Computed values

We ran optPBE-vdW on trigonal CdSe$_3$TeZn$_3$ (P3m1) (uniaxially strained by -0.75% along [11-20]) (remark: without LO-TO splitting) and found that its highest zone-center phonon is 212 cm-1. When monoclinic Al$_3$As$_2$InSb$_2$ (Cm) is calculated with PET-MAD-S 1.6+D3(BJ) (machine-learned potential) (remark: without LO-TO splitting), the highest zone-center phonon is 360 cm-1. We ran PBEsol on tetragonal IrMo$_2$Rh (P4/mmm) (+2.4% biaxial strain parallel to (001)) (remark: without LO-TO splitting) and found that its highest zone-center phonon is 185 cm-1. We ran PBEsol on trigonal LiSeTeY (P3m1) and found that its static dielectric constant is 13. We ran PBEsol+DMFT on hexagonal MnMoN$_2$ (P6$_3$/mmc) (remark: not the ground state) and found that its largest lasting moment of a d shell in the paramagnet is 4.642 μB and its largest instantaneous moment of a d shell is 4.682 μB. When InGa4P2As3 (R3m) (at 1 GPa) is calculated with r²SCAN, the volume is 23 Å³/atom. When monoclinic Al$_2$CaO$_4$ (P2$_1$/m) (+1.6% biaxial strain parallel to (001)) is calculated with DSH, the calculated band gap is 8.7 eV. We ran PBEsol on Na2Ba2BiSb (P-4m2) and found that its bulk modulus is 23 GPa. We ran r²SCAN on tetragonal Bi$_2$O$_2$Se (I4/mmm) (+2% biaxial strain parallel to (100)) and found that its volume is 19 Å³/atom. In the lab, unstrained Bi2O2Se (I4/mmm) shows a volume of 18.49 Å³/atom (diffraction). When triclinic Ge$_8$PbSi$_3$ (P1) is calculated with r²SCAN, the formation energy is 0.1 eV/atom. We ran r²SCAN on trigonal IrRu (P3m1) and found that its volume is 14 Å³/atom. When monoclinic AsBGaSb (Cc) is calculated with PET-OMAD-S (machine-learned potential), the bulk modulus is 81 GPa.